Ge2N2O (I4/mmm) was studied in MS1, where its density of states within about 0.2 eV of the Fermi level equals 0.096 states/eV per atom.

Si₅C₃Ge₂ (I4̄m2) (-0.8% (001) biaxial strain) was studied in optB88-vdW, where its calculated band gap equals 0.0 eV.

Within HSE06+D3(BJ), As₄Te₃SeCl₄ (P1) is found to have a volume of 25 Å³ per atom.

Within DFT (r2SCAN), Ga2Se2Te (C2/m) is found to have a volume of 25 Å³ per atom. When Ga2Se2Te (I41md) is measured, the volume is 28.26 Å³/atom (diffraction).

Within DFT-PBEsol, CsSnAlF₆ (P1) (remark: doubtful) is found to have a hole mass (harmonic mean over directions) of 2.131 m_e.

Within DFT-PBEsol, Y₂Ge₂O₇ (C2/m) is found to have a lowest optical phonon at the zone centre (negative if imaginary) of -28.71 cm⁻¹, a mean electronic relative permittivity of 3.544 and a long-wavelength refractive index (mean over directions) of 1.883. Experimentally, Y2Ge2O7 (P41212) has a refractive index of 1.84.

ordered In₀.₂₅Ga₀.₇₅P₀.₅Sb₀.₅ (Amm2) was studied in DFT-PBEsol, where its elastic Debye temperature equals 286.2 K.

Within PET-OMAD-S (machine-learned potential), CaLaAsSe (R3m) is found to have an elastic constant C44 of 36.55 GPa, a Poisson's ratio (Hill average) of 0.285, a longitudinal speed of sound in a polycrystal of 4.101 km/s, a transverse speed of sound in a polycrystal of 2.248 km/s and an elastic Debye temperature of 247.1 K.

Within DFT (LDA), K₂ZnZrS₄ (P2/m) is found to have a bulk modulus of 56 GPa.

LiCa₄Ga₃N₆ (Im3̄m) was studied in DFT (r2SCAN), where its density equals 3.418 g/cm³, its mean distance to the nearest neighbour equals 2.027 Å, its lattice constant a equals 7.648 Å and its mean distance from the Ga site to its 2 nearest neighbours equals 1.713 Å.

Na4Ca4AsP3 (P-43m) was studied in optB86b-vdW, where its calculated band gap equals 1.7 eV.

Within DFT-PBEsol, Al6PAs4Sb (P3m1) is found to have a formation energy of -0.4 eV per atom.

AgSn₂ (I4/mcm) was studied in DFT (r2SCAN), where its volume equals 24 Å³ per atom.

AuSn (P2/m) was studied in PBEsol+D3(BJ), where its density of states within about 0.4 eV of the Fermi level equals 0.393 states/eV per atom.

MgCd₅Te₆ (C222) was studied in AK13, where its mean electronic relative permittivity equals 6.022 and its long-wavelength refractive index (mean over directions) equals 2.454.

Sc2Te2O6ClF (Pm) was studied in SevenNet-l3i5+D3(BJ) (machine-learned potential), where its volume equals 17 Å³ per atom.